Simulation summary

* monoclinic Cd6 Se5 Te1 (space group Pm, monoclinic), As$_{Se}$ center (site 3 of 5), sublattice concentration 1/10: r²SCAN (remark: doubtful: the cells may be in different spin or electronic states, so their differences needn't come from the stated change) calculated largest E$_g$ near the Fermi energy 0.390 eV
* tetragonal Hf1 O8 Ti1 Zr2 (space group P-42m, tetragonal): sX-LDA calculated largest E$_g$ near the Fermi energy 5.155 eV, calculated HOMO-LUMO energy gap ΔE$_{HL}$ 5.155 eV
* orthorhombic Cd1 Ge1 O4 Zn1 (space group Imma, orthorhombic), In$_{Zn}$ center, sublattice concentration 1/4: r²SCAN+SOC calculated largest E$_g$ near the Fermi energy 1.030 eV, calculated HOMO-LUMO energy gap ΔE$_{HL}$ 0.000 eV
* tetragonal As2 Cd1 Cs2 Sr1 (space group P-4m2, tetragonal): revPBE0 calculated largest E$_g$ near the Fermi energy 1.834 eV, calculated HOMO-LUMO energy gap ΔE$_{HL}$ 1.834 eV
* monoclinic Ag4 Cu4 S7 Se1 Ti2 (space group Cm, monoclinic), well-separated dopants: DFT-LDA calculated largest E$_g$ near the Fermi energy 1.141 eV, calculated HOMO-LUMO energy gap ΔE$_{HL}$ 1.141 eV
* monoclinic Mg1 S5 Te3 Zn7 (space group Cm, monoclinic): HSE calculated largest E$_g$ near the Fermi energy 1.974 eV, calculated HOMO-LUMO energy gap ΔE$_{HL}$ 1.974 eV
* monoclinic O5 Se1 U1 (space group P2$_1$/m, monoclinic), P$_{O}$ center (site 1 of 3), sublattice concentration 1/20: HSE06+D3(BJ) calculated largest E$_g$ near the Fermi energy 1.655 eV, calculated HOMO-LUMO energy gap ΔE$_{HL}$ 1.655 eV, total magnetization of the cell 1 Bohr magnetons, highest spin moment of any atom 0.345 Bohr magnetons
* orthorhombic Br5 Pb2 Rb1 (space group Fmmm, orthorhombic), In$_{Pb}$ center, sublattice concentration 1/8: HSE calculated largest E$_g$ near the Fermi energy 1.647 eV, calculated HOMO-LUMO energy gap ΔE$_{HL}$ 1.077 eV, total magnetization of the cell 1 Bohr magnetons, highest spin moment of any atom 0.406 Bohr magnetons [experiment: undoped Br5 Pb2 Rb1 (tetragonal (NH4)Pb2Br5 type, I4/mcm): optical gap 3.36 eV (powder, 300 K, diffuse reflectance UV-Vis)]